* Ga11O48Ti2V11 in P1, No. 1: Meep, on r2SCAN with the gap of HSE06 193 nm extinction ratio as a wire-grid polarizer 58.2 dB
* NSiTi2 in P63/mmc, No. 194, temperature: 300: DFT-r2SCAN 4-phonon to total scattering rate ratio for heat-carrying modes (phonon BTE, r2SCAN, 300 K) 4.0 %, phonon mean free path at 50% cumulative lattice thermal conductivity at 300 K (BTE, r2SCAN) 61.2 nm
* Li2SiSrTe4 in Pnma, No. 62: r2SCAN+rVV10 mass density 3.97 g/cm3, decomposition energy (negative if stable) 64 meV atom⁻¹, E_coh 3.43 eV per atom
* Al2O3 in C2/m, No. 12, temperature: 300: Boltzmann equation in PET-MAD, on a structure that the potential relaxed and DFT didn't isotropic average of the lattice thermal conductivity κl at 300 K from MLP-based BTE calculations 36.18 W m⁻¹ K⁻¹, largest eigenvalue of the κl tensor at 300 K (MLIP + BTE) 45.55 W m⁻¹ K⁻¹, lowest principal lattice thermal conductivity (LTC) at 300 K from a phonon BTE calculation with a machine learning potential (MLP) 25.64 W m⁻¹ K⁻¹, max/min LTC anisotropy at 300 K (MLIP-BTE) 1.78, mean lattice contribution to the thermal conductivity at 300 K with all elements monoisotopic (Boltzmann equation, machine-learnt potential) 36.24 W m⁻¹ K⁻¹, phonon ⟨Γ/ω⟩ at 300 K (MLIP, BTE) 0.73 %; vs lab value: Al2O3 (sapphire, R-3c): thermal conductivity = 0.35 W/(cm K) (300 K)
* K2O6SbTa in P4/mmm, No. 123: DFT-HSE06 atomic volume 12.5 Å³ per atom
* COSc2 in R-3m, No. 166: DFT-HSE06 limited conduction-band DOS effective mass from HSE06 0.73 m_e
* Li3NbO4 in I-43m: r2SCAN+rVV10 atomic volume 9.2 Å³ per atom; vs lab value: volume = 9.30 Å³/atom (295 K, diffraction)
* OP2Si2 in P-3m1, No. 164: DFT-HSE06 calculated electronic band gap 2.88 eV